Simulation summary

At the r2SCAN+U, Reuss's bound at 300 K level, cubic NiO in Fm-3m, cubic shows an incompressibility of 203 GPa. Experimentally, it has a bulk modulus of 185 GPa (from the lattice parameter under pressure).

According to B3LYP, pyrochlore Y2Ti2O7 in Fd-3m has a lattice parameter a of 10.149 Å. As measured, it has a = 10.09 Å (pyrochlore, X-ray diffraction).

At the optB86b-vdW level, Ce3Pd3Bi4 in I-43d shows a speed of sound for longitudinal waves of 3.53 km s⁻¹, a transverse sound velocity of 1.85 km s⁻¹ and a ΘD of 212 K.

According to r2SCANh, NiWO4 in P2/c has an E_form of -2.1 eV per atom. Measurements on it find a formation enthalpy of -270.9 kcal/mol (298 K).

According to revPBE+D3, tetragonal Ni3P has an E_form of -0.6 eV per atom. Experiment gives it a formation enthalpy of -52.4 kcal/mol (298 K).

At the vdW-DF-cx level, chalcopyrite CdGeAs2 shows a lattice parameter a of 5.969 Å and a unit-cell parameter c of 11.285 Å. Experimentally, it has a = 5.943, c = 11.217 Å (tetragonal).

At the vdW-DF-cx level, CuInTe2 in I-42d shows a volume per atom of 30 A^3/atom. Measurements on it find a volume of 29.33 Å³/atom (diffraction).

According to RPBE, cubic Zr3Al in Pm-3m, cubic has an elastic modulus C33 of 142 GPa, an elastic modulus C44 of 71.5 GPa and an elastic modulus C66 of 71.5 GPa.

At the revPBE level, orthorhombic EuCdGeSe4 in Ama2, orthorhombic shows a spin moment of europium of 6.84 Bohr magnetons.

At the r2SCAN+rVV10 level, geikielite (MgTiO3) shows a volume per atom of 10 A^3/atom. As measured, MgTiO3 (R-3) has a volume of 10.25 Å³/atom (diffraction).

At the PBE+D3 level, huntite-type YAl3(BO3)4 shows an E_form of -2.9 eV per atom.

At the optB86b-vdW level, α-P4S3 in Pnma shows a lattice parameter a of 10.409 Å, a lattice constant b of 9.520 Å and a unit-cell parameter c of 13.581 Å. When P4S3 (Pnma) is measured, a = 10.456, b = 9.548, c = 13.625 Å (diffraction, on the paper's own axes).

According to r2SCANh, orthorhombic WTe2 in Pmn2_1, orthorhombic has a lattice parameter a of 3.499 Å, a lattice constant b of 6.294 Å and a unit-cell parameter c of 15.130 Å. In experiments on it, a = 3.496, b = 6.282, c = 14.073 Å (orthorhombic Td, earlier experimental lattice parameter, on the paper's own axes).

At the r²SCAN level, orthorhombic Be2(BO3)(OH) in Pbca, orthorhombic (using r2SCAN+D4 cell and atomic positions) (remark: of the electrons alone, at long wavelengths) shows a refraction index of 1.60 and a refractive index anisotropy (Δn) of 0.0742. Experiment gives Be2(BO3)(OH) (Pbca) a refractive index of 1.5873 (hambergite, orthorhombic, at 589 nm, biaxial crystal) and a size of the birefringence of 0.072 (hambergite, single crystal, at 589 nm, natural mineral).

According to r2SCAN+rVV10, 2-MnP4 in P-1 has a lattice parameter a of 5.087 Å, a lattice constant b of 5.802 Å, a unit-cell parameter c of 5.834 Å, an interaxial angle alpha of 107.23 degrees, a lattice parameter β of 115.90 degrees and an angle between the a and b axes of 93.78 degrees. In experiments on it, a = 5.861, b = 5.104, c = 5.836 Å (diffraction, on the paper's own axes).

At the LDA level, green phase BaSm2CuO5 shows a lattice parameter a of 12.163 Å, a lattice constant b of 5.660 Å and a unit-cell parameter c of 7.156 Å. Measurements on it find a = 12.405, b = 5.744, c = 7.283 Å (diffraction, on the paper's own axes).